## cubic Mn₂FeGa
r2SCAN meta-GGA results
magnetization M: 1.80 Bohr magnetons per atom
measured: Mn2FeGa (tetragonal Heusler (D0_22-type), I4/mmm): saturation moment per atom = 0.1775 μB (5 K, magnetometry)

## Fe₂Ni₉Pb in P4/mmm
r2SCAN meta-GGA results
magnetization M: 0.95 Bohr magnetons per atom

## Co₂FeAl₄ in I4mm
r2SCAN meta-GGA results
magnetization M: 0.50 Bohr magnetons per atom

## EuAg₂Si₂ in I4/mmm, under biaxial strain of -1.6% in the (110) plane
DFT (PBEsol) results
magnetization M: 1.35 Bohr magnetons per atom

## BaCo₂Si in P6₃/mmc, under biaxial strain of -1.2% in the (0001) plane
r2SCAN meta-GGA results
magnetization M: 0.80 Bohr magnetons per atom

## UAs2 in Pnma, +3.6% biaxial strain in the (100) plane, other dimensions held
DFT (PBEsol) results
magnetization M: 0.67 Bohr magnetons per atom

## Fe in Fm3̄m, uniaxial [111] strain of +1%
WC results
remark: doubtful: differences from other cells or methods may come from unequal k-meshes, smearings or other settings
magnetization M: 0.40 Bohr magnetons per atom
measured: unstrained Fe (Im-3m): saturation moment per atom = 2.2 μB (bulk)

## Ca2CuF8 in C2/m
LC-ωPBE results
magnetization M: 0.09 Bohr magnetons per atom

## CoNi₃Se₄ in P4̄3m, under biaxial strain of -1.5% in the (110) plane
BLYP results
magnetization M: 0.17 Bohr magnetons per atom

## Cd₃MnS₃Se in Amm2
r2SCAN meta-GGA results
magnetization M: 0.62 Bohr magnetons per atom

## Li₂CoCrO₄ in C2/m, uniaxial [001] strain of +1%
WC results
magnetization M: 0.00 Bohr magnetons per atom

## Co₅Ni₃ in Cmmm
r2SCAN meta-GGA results
magnetization M: 1.39 Bohr magnetons per atom